Calculated properties

KSi₆O₂N₇ (space group Cm); HSE06; calculated Eg^dir 5.97 eV; D_calc 2.95 g/cm3; formation energy ΔEcp relative to the most competing phases 1 meV per atom
Hf₃SnO₈ (space group P2); a fit to the RPA's screening (on r2SCAN's bands); range-separation parameter μ 1.46 Å⁻¹
NiPd₂Te₂ (space group Ibam); the bands' velocities (r2SCAN, with PBEsol's spin-orbit correction); plasma energy ħω_p (r2SCAN) 3.39 eV
MgGeAs₂ (magnesium germanium diarsenide) (space group I4̄2d); HSE06; κL along the highest-κL direction (BTE, HSE06, 300 K) 17.21 W/m-K
TlY₅Te₅ (space group C2/m); r²SCAN; phonon MFP at 50% of cumulative κL at room temperature from the Boltzmann transport equation with r2SCAN 27.5 nm; 4-phonon to total scattering rate ratio for heat-carrying modes (phonon BTE, r2SCAN, 300 K) 11.6 %
layered perovskite strontium pyroniobate (space group Cmc2₁); r²SCAN; compression modulus 110 GPa
ScGaO3 (space group C2/m), temperature: 300; Boltzmann equation in the hybrid HSE06; HSE06-BTE ⟨κl⟩ at room temperature 22.38 W/m-K; LTC in the most thermally resistive direction at room temperature from the phonon Boltzmann equation at the HSE06 level 15.20 W/m-K; max/min LTC anisotropy at room temperature (DFT-HSE06 + BTE) 2.15; avg. phonon linewidth/frequency (300 K, BTE, HSE06) 1.00 %; fractional contribution of the wave-like channel to κph at room temperature (BTE, HSE06 force constants) 1.37 %
Er₅HgTl₃ (space group P6₃/mcm), (303̄4)-oriented surface; r²SCAN; work function Φ 3.55 eV
Tl2Zr(BO3)2 (space group R-3m); HSE06; calculated Eg^dir 4.78 eV
Ag2InAlSe4 (space group I-4); HSE06+D3; mean atomic volume 25.2 A^3/atom
Sc₄MgIn₃ (space group I4/mmm), spin-restricted; r2SCAN+rVV10; D_calc 5.15 g/cm3; cohesive energy (E_coh) 3.77 eV atom⁻¹; D(EF) 1.005 per eV per atom
Mg₂Ni₃O₈ (space group R3̄m); r2SCAN+U; modulus of rigidity 77 GPa; elastic modulus 189 GPa
ordered Mg₀.₂Cd₀.₈Te (space group I4̄m2); HSEsol; total magnetic moment per atom 0.00 μ_B/atom
CaSeO4 (space group I41/a); r2SCAN+rVV10; mean atomic volume 12.2 A^3/atom
SrPdCuAl₅ (space group P4mm); r²SCAN; D_calc 4.28 g/cm3; formation energy ΔEcp relative to the most competing phases 68 meV per atom; cohesive energy (E_coh) 3.89 eV atom⁻¹; D(EF) 0.38 per eV per atom
Cu₂AlSe₃ (space group Cc); r²SCAN; total magnetic moment per atom 0.00 μ_B/atom
Zr6Ge2O (space group P4/mnc), (101) surface; r²SCAN; specific surface energy 1.40 J/m^2
scheelite-type zirconium orthogermanate; HSE06, on the structure from r2SCAN; HSE06 electronic dielectric constant 4.29
ordered InSb₀.₂₅P₀.₇₅ (space group P4̄3m); r2SCAN+rVV10; total magnetic moment per atom 0.00 μ_B/atom
RbAuS₂ (space group P4/mbm); G0W0@r2SCAN, before the exciton; calculated fundamental gap from G0W0 without electron–hole interaction 2.50 eV
YBiO4 (space group P21/c); r2SCANh, of the electrons alone, at long wavelengths; double refraction 0.103; refractive index (RI) 2.202
ZrGe2 (space group Cmcm); r²SCAN; calculated energy gap 0.00 eV [experiment: band gap = 0 eV (oC12 (ZrSi2), a metal, no gap)]
Na₂ZnSiO₄ (sodium zinc orthosilicate) (space group Pc); AMSET (on r2SCAN's bands); electron drift mobility in the photodiode 45.6 cm2/V·s; μp in the photodiode 1.4 cm2/V·s
KMgBO₃ (space group P2₁3); r2SCANh; total (electronic + ionic) dielectric constant 5.8
Tl2TiO3 (space group Pnma); r²SCAN; D_calc 7.22 g/cm3; formation energy ΔEcp relative to the most competing phases -49 meV per atom; cohesive energy (E_coh) 4.97 eV atom⁻¹
Fe2NiB (space group I-4); r²SCAN; total magnetic moment per atom 1.38 μ_B/atom
K2Ce2Se5 (space group Cmce); r2SCAN+rVV10; total magnetic moment per atom 0.00 μ_B/atom
MnNiAs (space group Pnma); r2SCAN, for the best-conducting or the mean polarisation (remark: above a zero of ε1 at 1.33 eV that is too damped to count); lowest plasmon energy (best-conducting or mean polarization) 19.26 eV
HoFe₂Ge₂ (space group I4/mmm); r2SCAN+DMFT at 600 K with a fixed double counting (remark: 4f levels left out); visible light transmittance of a 10 nm metal film (DMFT) 28 %; energy gap of the paramagnetic phase in the DMFT optical-response calculation 0.0 eV; conductivity spectral weight from 0 to 0.5 eV in DMFT, normalised to its band-theory value 69 %; DMFT-calculated linear absorption coefficient for 5000 nm light 23.2 per μm; reflectance at a wavelength of 5000 nm from dynamical mean-field theory 80 %; solar-weighted absorptance of a smooth, flat surface from dynamical mean-field theory 48.1 % [experiment: band gap = 0 eV (metallic, no gap)]
orthorhombic calcium zirconium trioxide (space group Pnma); PBE0, of the electrons alone, at long wavelengths; refractive index (RI) 1.996; double refraction 0.015 [experiment: refractive index = 2.06 (orthorhombic perovskite, at 589 nm, greatest principal value)]
TaV₂C (space group P4/nmm); anisotropic Eliashberg theory in PBEsol; Tc (aniso. Eliashberg) 2.1 K
Mg6AlO8 (space group Fm-3m); r2SCAN+rVV10 (remark: the magnetic order is undecided); largest atom-resolved magnetic moment 0.13 μ_B; saturation magnetic polarisation Js 0.08 T; modulus of the electron spin polarization P(EF) 71 %; ferromagnetic stabilization energy relative to the lowest competing magnetic order 2 meV per magnetic atom